Computed values

crystal	space group	method	remark	result	measured
Mg5CrAs4	No. 164	r2SCAN+rVV10	-	largest atomic magnetic moment 3.46 μB; μ_0M_s 0.02 T; abs(P(EF)) 27 %; min(E_non-FM) − EFM -168 meV per magnetic atom	-
Ni2MnO6	No. 162	r2SCAN+U+rVV10	-	largest atomic magnetic moment 2.63 μB; μ_0M_s 0.39 T; min(E_non-FM) − EFM 1 meV per magnetic atom	-
Ca3Ru	No. 166	r2SCAN meta-GGA	the magnetic order is undecided	largest atomic magnetic moment 0.03 μB; μ_0M_s 0.01 T; abs(P(EF)) 5 %	-
TiNbNi2	P-3m1	r2SCAN meta-GGA	-	largest atomic magnetic moment 0.65 μB; μ_0M_s 0.08 T; abs(P(EF)) 5 %	-
Heusler Co2TiGe	-	r2SCAN meta-GGA	-	largest atomic magnetic moment 1.20 μB; μ_0M_s 0.48 T; abs(P(EF)) 100 %; min(E_non-FM) − EFM 140 meV per magnetic atom	saturation moment per atom 0.485 μB (L2_1 Heusler, 5 K, SQUID magnetometry)
Ra2Fe3O6(O2)	I-42m	HSE06 hybrid DFT	-	largest atomic magnetic moment 3.72 μB; μ_0M_s 0.05 T; min(E_non-FM) − EFM -331 meV per magnetic atom	-
MgCo2O3	Cmcm	r2SCAN+U	-	largest atomic magnetic moment 2.58 μB; μ_0M_s 0.00 T; min(E_non-FM) − EFM -66 meV per magnetic atom	-
BaWC2	No. 1	r2SCAN+rVV10	the magnetic order is undecided	largest atomic magnetic moment 0.06 μB; μ_0M_s 0.01 T; abs(P(EF)) 5 %	-
DyV8O12	No. 44	r2SCAN+U	4f moments left out	largest atomic magnetic moment 1.84 μB; μ_0M_s 0.00 T; min(E_non-FM) − EFM -58 meV per magnetic atom	-
Ni5Zn	P-62m	r2SCAN meta-GGA	-	largest atomic magnetic moment 0.64 μB; μ_0M_s 0.47 T; abs(P(EF)) 72 %; min(E_non-FM) − EFM 19 meV per magnetic atom	-
Sr2Os2O7	No. 227	r2SCAN meta-GGA	-	largest atomic magnetic moment 1.11 μB; μ_0M_s 0.00 T; min(E_non-FM) − EFM -220 meV per magnetic atom	-
La2MnIrN4	No. 88	r2SCAN meta-GGA	the magnetic order is undecided	largest atomic magnetic moment 1.96 μB; μ_0M_s 0.00 T; abs(P(EF)) 0.00 %; min(E_non-FM) − EFM -6 meV per magnetic atom	-